Formula & Symmetry & Case & Theory & Remark & Result & lab value \\
\hline
CsBi2 & Fd-3m & - & MACE-MPA-0 (machine-learned potential) & - & bulk modulus B 32 GPa & - \\
CuGaMg4 & I422, no. 97 & - & mBEEF & - & density of states within about 0.2 eV of the Fermi energy 0.352 states/eV per atom & - \\
K2Li4LuScSb4 & C2/m & - & hybrid DFT (HSE06) & - & a 18.88 Å; unit cell dimension b 4.627 Å; unit cell dimension c 8.012 Å; ρ_calc 4.259 g/cm^3; nearest-neighbor distance averaged over all atoms 2.904 Å; lattice parameter β (conventional cell) 115.1 ° & - \\
Al5CoIrTa & P2, no. 3 & P2 atomic arrangement & r2SCAN+rVV10 & - & ΔEf -0.4 eV/atom & - \\
Co2Ni & P-3m1 & - & MACE-MPA-0 (machine-learned potential) & without LO-TO splitting & top zone-centre optical mode 237 1/cm & - \\
O2V & Cmcm, no. 63 & (001)-plane biaxial strain: +1.5% & DFT (r2SCAN) & doubtful: the cells may be in different spin or electronic states, so their differences needn't come from the stated change & density of states within about 0.4 eV of the Fermi energy 0.239 states/eV per atom; strain energy per atom -0.097 meV/atom; direction-averaged in-plane stress σip (positive for tension) 2.979 GPa & - \\
InSe & - & isolated sheet, uniaxially strained by -0.8% along a shortest lattice vector & DFT (r2SCAN) & doubtful & directionally averaged hole effective mass (harmonic mean) 3.771 mₑ & - \\
Nb6InGa & Pm-3 & -1.2% uniaxial strain along [111] & v2-sregTM & - & calculated bandgap energy 0.0 eV & - \\
Ir3Ni & P4/mmm, no. 123 & - & PET-OMat-S (machine-learned potential) & - & bulk modulus B 294 GPa & - \\
C2SiZr & P-4m2, no. 115 & - & DFT (PBEsol) & - & frequency of the lowest Γ-point optical mode (negative values denote imaginary frequencies) 219.0 1/cm & - \\
Al2MgO6Sn & R3, no. 146 & - & rigid-ion Morse (force field) & - & bulk modulus B 198 GPa & - \\
InSbF6 & C2/m & -3% uniaxial strain along [100] & PET-MAD-S 1.6 (machine-learned potential) & - & V/N 17 Å³ per atom & - \\
F5KPb2 & I4/mmm, no. 139 & - & r2SCAN+rVV10 & - & bulk modulus B 37 GPa & - \\
Al5NiTaTi & P4/mmm, no. 123 & - & hybrid DFT (HSE06) & - & density of states within about 0.2 eV of the Fermi energy 0.414 states/eV per atom; spin polarization around the Fermi energy -14.71 %; largest local magnetic moment (spin contribution) 1.076 Bohr magnetons & - \\
cubic perovskite F3KYb & - & - & DFT (r2SCAN) & - & V/N 16 Å³ per atom & - \\
Ag2Ga2SSe3 & P1, no. 1 & - & PET-OMat-S (machine-learned potential) & - & V/N 25 Å³ per atom & - \\
Fe4MnPdPt2 & Pmmm, no. 47 & - & PBEsol+DMFT & - & largest local d moment surviving at long times in the paramagnet 3.574 Bohr magnetons; max. instantaneous d moment 3.736 Bohr magnetons & - \\
UNi2 & Cmcm & - & rVV10 & - & density of states within about 0.2 eV of the Fermi energy 1.804 states/eV per atom & - \\
C7H5ClO2 & P2_1, no. 4 & - & rVV10 & doubtful: the cell isn't fully relaxed & ΔEf -0.3 eV/atom & - \\
Hf3NiRu2 & I4/mmm, no. 139 & ordered, space group I4/mmm, 56% unlike pairs & MACE-MPA-0 (machine-learned potential) & - & energy relative to the P4/mmm ordering 11.93 meV/atom & - \\
Pb2ZrO2Se2 & I4/mmm & +3% uniaxial strain along [110] & DD-r2SCANH & - & calculated min. direct gap 2.524 eV & - \\
AgBr2FeI2 & C2, no. 5 & - & hybrid DFT (HSE06) & - & ΔEf -0.7 eV/atom & - \\
Ga2WZn & I-4m2, no. 119 & - & DFT (PBEsol) & doubtful: differences from other cells or methods may come from unequal k-meshes, smearings or other settings & bulk modulus B 165 GPa & - \\
Sc2Ni6B & Fm-3m & +2.4% uniaxial strain along [110], other dimensions held & hybrid DFT (HSE06) & - & density of states within about 0.2 eV of the Fermi energy 0.518 states/eV per atom; strain energy per atom 1.185 meV/atom; uniaxial stress (tension positive) 2.886 GPa & - \\
post-perovskite GeMgO3 & - & - & rigid-ion Morse (force field) & - & V/N 9 Å³ per atom & GeMgO3 (C2/c): volume 10.88 Å³/atom (293 K, diffraction) \\
Al4As6BIn & P3m1, no. 156 & - & OFR2 & - & ΔEf -0.3 eV/atom & - \\
Al4NiPtRu2 & P4mm, no. 99 & at the lattice parameters of Ru2CoNiAl4 & DFT (r2SCAN) & - & nearest-neighbor distance averaged over all atoms 2.490 Å; mean bond length between the Pt site and its 14 nearest neighbours 2.739 Å & - \\
BiK2Mg2Sb & P2_1/m, no. 11 & - & rSCAN & - & calculated bandgap energy 1.2 eV & - \\
C4NTi5 & Immm, no. 71 & - & DFT (PBEsol) & - & ΔEf -1.2 eV/atom & - \\
Cd5Hg2S7 & R3m & on the lattice of Cd5Hg2Se7 & hybrid DFT (HSE06) & - & calculated bandgap energy 1.1 eV & - \\
MgCd3Se4 & C2/m & +2% uniaxial strain along [100] & hybrid DFT (HSE06) & - & distance from cadmium to the furthest atom in its first coordination sphere 2.861 Å; average Poisson strain -0.558 % & - \\
Ga5N3O3 & Pmm2 & - & HLE16 & - & electron effective mass m* 0.32 mₑ & - \\